Computed values

With DFT-r2SCAN, we obtain for monoclinic Na2OsF7 [P2_1/c, no. 14] a ρ of 5.07 g/cc, an energy above the convex hull of competing phases of 92 meV per atom and a cohesion energy of 4.02 eV/atom.

With r²SCAN+rVV10, we obtain for monoclinic Fe2HfSe4 [P2/m, no. 10] a largest local moment of 3.45 μ_B, a saturation magnetization of 0.00 T and an energetic preference for ferromagnetism over the lowest-lying alternative ordering of -76 meV per magnetic atom.

With DFT-r2SCAN, we obtain for Hf4Fe4Ge3Si4 [I4/mmm] a B0 of 151 GPa.

Calculations on monoclinic NiCoMoS4 [C2, no. 5] with r²SCAN+rVV10 yield a ρ of 5.20 g/cc, an energy above the convex hull of competing phases of 40 meV per atom, a cohesion energy of 4.71 eV/atom and a DOS(EF) of 0.31 per eV per atom.

Calculations on rhombohedral Nb2O3 [R-3, no. 148] with DFT-r2SCAN yield an elastic shear modulus of 71 GPa and a Young's modulus of 184 GPa.

With DFT-r2SCAN, we obtain for orthorhombic Lu3Co2Si3 [Cmcm, no. 63] a B0 of 116 GPa.

Calculations on orthorhombic Li4O [Pmmn, no. 59] with DFT-r2SCAN yield a ρ of 1.07 g/cc, a cohesion energy of 3.01 eV/atom and a DOS(EF) of 0.19 per eV per atom.

With DFT-r2SCAN, we obtain for rhombohedral Sr4RuO6 [R-3c, no. 167] an elastic shear modulus of 56 GPa and a Young's modulus of 143 GPa.

With DFT-r2SCAN, we obtain for trigonal Fe6CSb2 [P-3m1, no. 164] a net spin moment of 0.00 μ_B/atom.

Calculations on Cu3O2(O2) [P-1] with DFT-HSE06 yield a V/N of 10.2 A^3/atom.

Calculations on orthorhombic Mg4HfN4 [Pnnm, no. 58] with DFT-r2SCAN yield a formation energy per atom of -1.19 eV/atom.

Calculations on monoclinic Mo6AgC [Cm, no. 8] with DFT-r2SCAN yield a net spin moment of 0.00 μ_B/atom.

Calculations on monoclinic SiS2 [P2_1/c, no. 14] with vdW-DF-cx yield a V/N of 22.6 A^3/atom. When SiS2 (I-42d) is measured, the volume is 21.34 Å³/atom (diffraction).

Calculations on triclinic FeV2O5 [P-1, no. 2] with r²SCAN+U yield a largest local moment of 3.45 μ_B, a saturation magnetization of 0.24 T and an energetic preference for ferromagnetism over the lowest-lying alternative ordering of -9 meV per magnetic atom.

Calculations on monoclinic Y2ScZrO5N [P2_1, no. 4] with DFT-HSE06 yield a computed bandgap energy of 4.22 eV.

With r²SCAN+rVV10, we obtain for SnSi [C2/c] (no spin) a formation energy per atom of 0.04 eV/atom.